Calculated properties

| compound | space group | theory | result | measured |
|---|---|---|---|---|
| Mg5CdHfO8 | Immm, No. 71 | DFT (r2SCAN) | volume 11.1 Å³ per atom | - |
| ReSSe | F-43m | rev-vdW-DF2 | calculated band gap 0.43 eV | ReSSe (alloy, P-1): optical gap = 1.39 eV (exciton peak in optical absorption) |